{"compound": "β-GaSe", "space_group": "P6_3/mmc", "system": "ε_[11-20] = +2%, uniaxial", "method": "HSE06+D3", "computed min. direct gap [eV]": 1.738, "E_strain [meV/atom]": 3.103, "uniaxial stress (tension positive) [GPa]": 1.749, "expt.": "unstrained GaSe (P63/mmc): smallest direct gap = 1.97 eV (powder, diffuse reflectance)"}
{"compound": "HfPtSSe3", "space_group": "Pm", "method": "MACE-MPA-0+D3(BJ) (machine-learned potential)", "remark": "without LO-TO splitting", "maximum zone-center phonon frequency (no LO-TO splitting) [1/cm]": 338}
{"compound": "CaGe2O5", "space_group": "P-1", "method": "vdW-DF2", "computed min. direct gap [eV]": 2.625}
{"compound": "Ga2V", "space_group": "P6_222", "method": "MACE-MPA-0 (machine-learned potential)", "remark": "doubtful: the cell is unstable against strain in DFT", "bulk modulus B_0 [GPa]": 123}
{"compound": "ZnHgCd4S6", "space_group": "P3m1", "method": "Stillinger-Weber (force field)", "bulk modulus B_0 [GPa]": 69}
{"compound": "Fe6InGe", "space_group": "P4/mmm", "system": "on the lattice of Fe6AlGe", "method": "DFT-r2SCAN", "⟨d_NN⟩ [Å]": 2.537, "mean distance d_avg of the 12 nearest atoms from the In site [Å]": 2.620}
{"compound": "CdSiCl6", "space_group": "R-3", "method": "PET-MAD-S 1.6 (machine-learned potential)", "G_Hill [GPa]": 19.05, "VRH Young's modulus [GPa]": 48.27, "elastic stiffness c11 [GPa]": 55.56, "elastic stiffness c12 [GPa]": 16.78, "elastic stiffness c13 [GPa]": 23.76, "elastic stiffness c33 [GPa]": 77.03}
{"compound": "F", "space_group": "Fmmm", "method": "HSE06+D3", "unit-cell parameter a [Å]": 3.283, "lattice parameter b [Å]": 5.299, "length of lattice vector c [Å]": 7.334, "ρ [g/cc]": 1.978, "⟨d_NN⟩ [Å]": 1.389, "shortest F–X distance (X in the first shell) [Å]": 1.389, "expt.": "F2 (solid): density = 1.9 g/cm³"}